First-principles data

triclinic FeGa₂Se₃S in No. 1 was studied in r²SCAN, where its computed min. direct gap equals 0.84 eV.

Within HSE, monoclinic NaSn₂SbBr₈ in No. 10 is found to have a computed min. direct gap of 2.51 eV, a bandgap calculated with spin–orbit coupling (SOC) of 1.87 eV and a computed direct band gap with SOC of 2.40 eV.

monoclinic Rb₃PuCl₇ in No. 8 was studied in HSE, where its computed min. direct gap equals 1.97 eV.

Within HSE, FrCl in Pm-3m is found to have a computed min. direct gap of 5.94 eV, a bandgap calculated with spin–orbit coupling (SOC) of 5.74 eV and a computed direct band gap with SOC of 5.74 eV.

Within r²SCAN+rVV10, monoclinic Rb₂MgHg₂Se₄ in No. 12 is found to have a computed min. direct gap of 1.27 eV and a bandgap calculated with spin–orbit coupling (SOC) of 1.22 eV.

Ra2Fe(HP2O7)(P2O7) in P1 was studied in r²SCAN+U, where its computed min. direct gap equals 2.95 eV and its bandgap calculated with spin–orbit coupling (SOC) equals 2.93 eV.

Within HSE, hexagonal ordered Rb₂KSb₀.₅As₀.₅ in No. 187 is found to have a computed min. direct gap of 0.74 eV, a bandgap calculated with spin–orbit coupling (SOC) of 0.59 eV and a computed direct band gap with SOC of 0.61 eV.

Na2CeBr6 in P-31c was studied in HSE, where its computed min. direct gap equals 2.66 eV, its bandgap calculated with spin–orbit coupling (SOC) equals 2.45 eV and its computed direct band gap with SOC equals 2.45 eV.

monoclinic C₁₇H₁₃CuN₃O₆ in No. 5 was studied in HSE, where its computed min. direct gap equals 3.51 eV.

RhTeI in C2/m was studied in r²SCAN+rVV10, where its computed min. direct gap equals 0.77 eV and its bandgap calculated with spin–orbit coupling (SOC) equals 0.48 eV.

Within HSE, monoclinic Cu₂ZrSe₃ in No. 12 is found to have a computed min. direct gap of 1.31 eV and a bandgap calculated with spin–orbit coupling (SOC) of 1.03 eV.

Within GW (G0W0@r²SCAN), tetragonal Ga₄GeSb₂Te in No. 121 is found to have a computed min. direct gap of 0.92 eV, a renormalisation factor Z at the valence-band maximum of 0.76, a quasiparticle weight at the conduction band minimum of 0.76, a bandgap calculated with spin–orbit coupling (SOC) of 0.72 eV and a computed direct band gap with SOC of 0.72 eV.

FrAuNpSe3 in Cmcm was studied in r²SCAN+rVV10, where its computed min. direct gap equals 0.78 eV and its bandgap calculated with spin–orbit coupling (SOC) equals 0.62 eV.

When Sr2Ta2O7 (Cmcm) is measured, the band gap is 4.6 eV and the band gap is 4.6 eV (powder). orthorhombic Sr₂Ta₂O₇ in No. 63 was studied in HSE, where its computed min. direct gap equals 4.46 eV, its bandgap calculated with spin–orbit coupling (SOC) equals 4.43 eV and its computed direct band gap with SOC equals 4.43 eV.

monoclinic CuHgMn₂O₆ in No. 12 was studied in HSE, where its computed min. direct gap equals 2.62 eV and its bandgap calculated with spin–orbit coupling (SOC) equals 2.25 eV.

Within HSE, KGaH3BP2O10 in C2/c is found to have a computed min. direct gap of 7.13 eV and a bandgap calculated with spin–orbit coupling (SOC) of 7.13 eV.

Within HSE, rhombohedral K₂PuSi₂O₆ in No. 166 is found to have a computed min. direct gap of 2.77 eV.

Within HSE, triclinic Hg(HF)₂(AsF₆)₂ in No. 2 is found to have a computed min. direct gap of 6.03 eV, a bandgap calculated with spin–orbit coupling (SOC) of 5.88 eV and a computed direct band gap with SOC of 5.89 eV.

rhombohedral CuCo₂Fe₃(PO₄)₆ in No. 146 was studied in r²SCAN+U, where its computed min. direct gap equals 0.46 eV.

LiCaP in Pnma was studied in HSE, where its computed min. direct gap equals 2.03 eV and its bandgap calculated with spin–orbit coupling (SOC) equals 2.02 eV.

Mn2IBr2F in P3m1 was studied in HSE, where its computed min. direct gap equals 3.48 eV and its bandgap calculated with spin–orbit coupling (SOC) equals 2.28 eV.

trigonal Cs₂NaCrI₆ in No. 164 was studied in HSE, where its computed min. direct gap equals 2.07 eV and its bandgap calculated with spin–orbit coupling (SOC) equals 1.87 eV.

Within HSE, Sr2NiF6 in P42/mnm is found to have a computed min. direct gap of 6.47 eV.

monoclinic Ba₆Te₅Se in No. 12 was studied in r²SCAN+rVV10, where its computed min. direct gap equals 2.26 eV and its bandgap calculated with spin–orbit coupling (SOC) equals 1.69 eV.